compound & symmetry & case & theory & remark & theoretical band gap [eV] & measured \\
\hline
Pd5SbSc & #123 & - & HSE06 & - & 0.00 & - \\
Ir6NbW & #164 & - & rMS-RPBEl & - & 0.00 & - \\
nickel thioindate & #82 & - & PBEsol & - & 0.00 & - \\
BaF2 & P63/mmc & at 4 GPa & HSE06 & - & 7.91 & BaF2 (Fm-3m) at ambient pressure: band gap 10.5 eV \\
cassiterite (stannic oxide) & - & (100)-plane biaxial strain: +3%, cell clamped out of plane & HSE06 & - & 2.18 & unstrained SnO2 (P42/mnm): band gap 3.6 eV (bulk) \\
HfNbPtS6 & #156 & (0001) in-plane biaxial strain of -4.5% & rev-vdW-DF2 & - & 0.00 & - \\
PdPt7 & #225 & at 6 GPa & WC & - & 0.00 & - \\
NpSbTe & #129 & - & MVS & - & 0.00 & - \\
LaPtGeSi & Cmcm & - & r2SCAN+SOC & - & 0.00 & - \\
ordered Sn0.5Ge1.5Pb5 & #160 & - & HSE06 & - & 0.00 & - \\
cesium sodium scandium chloride double perovskite & - & - & HSE06 & - & 5.57 & - \\
HfPt2Se6 & #12 & - & HSE06 & - & 1.06 & - \\
chalcopyrite copper gallium ditelluride & - & - & B1WC & - & 1.24 & band gap 1.24 eV (chalcopyrite) \\
MoV5 & #164 & - & HSE06 & doubtful: it relaxed to a cell whose proportions differ from the given one's by over 8% & 0.00 & - \\
Ho2CN2O2 & P-3m1 & at 10 GPa & HSE06 & doubtful: the cells may be in different spin or electronic states, so their differences needn't come from the stated change & 5.03 & - \\
CN3Nb3Ti & #156 & (0001) in-plane biaxial strain of +1.6% & r²SCAN & - & 0.00 & - \\
Mo3NiZr2 & #166 & - & HSE06 & - & 0.00 & - \\
Bi2O8PdPt & #10 & (100) in-plane biaxial strain of +1% & HSE06 & - & 0.00 & - \\
ordered Si0.2Ge0.8 & #166 & - & r²SCAN & - & 0.52 & Si0.2Ge0.8 (diamond, random alloy, Fd-3m): band gap 0.85 eV (300 K) \\
CdI2-type silicon(IV) sulfide & - & applied [0001]–[11-20] shear of +4.5% & r2SCANh & - & 2.25 & - \\
ordered Mg0.25Hg0.75S & #12 & - & HSE06 & - & 1.33 & - \\
F6PdZr & #148 & at 6 GPa & PBEsol+SOC & - & 0.00 & - \\
CLaNbSi2V & #123 & at 15 GPa & TASK & - & 0.00 & - \\
GeS2Te2Ti & #164 & - & vdW-DF-C09 & - & 0.00 & - \\